Computed values

rhombohedral NaBS<sub>2</sub> (R-3c, no. 167) by r2SCAN+rVV10 => volume per atom 19.8 Å3/atom [experiment: volume = 20.65 Å³/atom (diffraction)]
trigonal InGeO<sub>3</sub> (P-31m, no. 162) by DFT-r2SCAN => volume per atom 14.6 Å3/atom
LiMgAs (P4/nmm) by AFQMC on the volume (with the RPA's size correction) => B<sub>AFQMC</sub> 37.2 GPa, volume from auxiliary-field quantum Monte Carlo 20.29 Å3/atom, relative AFQMC correction to the equilibrium volume -0.3 %
rock-salt YP by the RPA on a second structure type (on r2SCAN's orbitals) => random phase approximation (RPA) relative energy of the sphalerite-type structure 606 meV/atom, absolute RPA energy difference from the zinc-blende structure 606 meV/atom
orthorhombic LuMnGe<sub>2</sub> (Pbam, no. 55) by DFT-r2SCAN (remark: the magnetic order is undecided) => maximum on-site magnetic moment 3.53 Bohr magnetons, J<sub>s</sub> 0.55 T, spin polarization ratio at the Fermi energy (absolute value) 2 %
rhombohedral Ir<sub>2</sub>Si<sub>3</sub> (R-3c, no. 167) by DFT-r2SCAN => net spin moment 0.00 μ_B/atom
L21 Co<sub>2</sub>MnSn by DFT-r2SCAN => density 9.19 g cm⁻³, energy of cohesion 4.12 eV/atom, DOS at the Fermi level 0.38 per eV per atom
monoclinic CsLiSO<sub>3</sub>·2H<sub>2</sub>O (Cm, no. 8) by r2SCAN+rVV10 => net spin moment 0.00 μ_B/atom
Zr4ZnO2 (Cmcm), (001) surface by DFT-r2SCAN => surface formation energy 1.56 J/m^2
tetragonal InAlSb<sub>2</sub> (P-4m2, no. 115) by r2SCAN+rVV10 => compression modulus 52 GPa
tetragonal V<sub>5</sub>Ge (P4<sub>2</sub>/mmc, no. 131) by r2SCAN+rVV10 (remark: the magnetic order is undecided) => net spin moment 0.03 μ_B/atom
trigonal Na<sub>2</sub>IrF<sub>6</sub> (P-31m, no. 162) by DFT-r2SCAN => volume per atom 13.2 Å3/atom